RuNO2F6 (Cmmm, #65), pressure: 6 GPa | r2SCAN+rVV10 | highest spin magnetic moment among all atomic sites: 1.796 Bohr magnetons
In2ScAlN4 (Cmmm, #65) | GGA-PBEsol (remark: doubtful) | hole eff. mass (directional harmonic avg.): 0.590 m_0
Cr2MoMn (R-3m) | MACE-MPA-0 (machine-learned potential) | VRH shear modulus G: 102.8 GPa | Young's modulus E in the Hill approximation: 267.2 GPa | max. Γ phonon freq. (computed cell): 266.9 cm⁻¹ | Poisson's ratio from the Hill-averaged bulk and shear moduli: 0.299 | aggregate compressional wave velocity VP: 6.646 km/s | isotropic aggregate VS: 3.559 km/s
Mo2SnN (R3m) | HSE | calculated energy band gap: 0.00 eV
HgPdS2 (P3m1, #156) | MACE-MPA-0 (machine-learned potential) | formation energy from the elements: -0.09 eV per atom
Sn2Au (C2/c, #15) | GGA-PBEsol | room-temperature resistivity: 14.5 μΩ cm; vs expt.: Sn2Au (Pbca): resistivity = 33.3 μΩ cm (298 K)
SnLiBa (P63/mmc, #194) | GGA-PBEsol | compression modulus: 23 GPa
SnMn2Te4 (Cmmm, #65) | GGA-PBEsol (remark: not the ground state) | magnetic moment per atom: 0.00 μB/atom
GaKO2 (P63/mmc, #194) | r2SCAN+D3(BJ)-ATM (remark: doubtful) | hole eff. mass (directional harmonic avg.): 1.539 m_0
Zn3Hg2MgTe6 (P3m1, #156), uniaxially strained by -3.6% along [0001] | HSE | frequency of the lowest Γ-point optical mode (negative values denote imaginary frequencies): 16.92 cm⁻¹
Y2HfNbSi2 (P-4m2), on the lattice of Y2TaNbSi2 | GGA-PBEsol | room-temperature resistivity: 70.5 μΩ cm
Zn4Au4AgMgBa2 (C2/m, #12) | r²SCAN (remark: without LO-TO splitting) | highest-frequency Γ mode without LO–TO splitting: 226 cm⁻¹
CoFeB2 (Imm2, #44) | r²SCAN | calculated energy band gap: 0.00 eV
NiRb2O2 (I4/mmm, #139) | r2SCAN+rVV10 | volume: 22.0 Å³ per atom; vs expt.: volume = 22.82 Å³/atom (diffraction)
NiGe2 (Pnnm, #58) | DFT-LDA (remark: doubtful: it includes the strain energy of another functional's geometry) | formation energy from the elements: -0.20 eV per atom
CdLi2GeS3Se (Cm, #8) | HSE | volumetric mass density: 3.531 g/cm³ | average nearest-neighbor distance: 2.330 angstrom | lattice parameter a: 7.965 angstrom | unit-cell parameter b: 7.885 angstrom | unit-cell parameter c: 6.843 angstrom | conventional unit-cell parameter β: 125.0 deg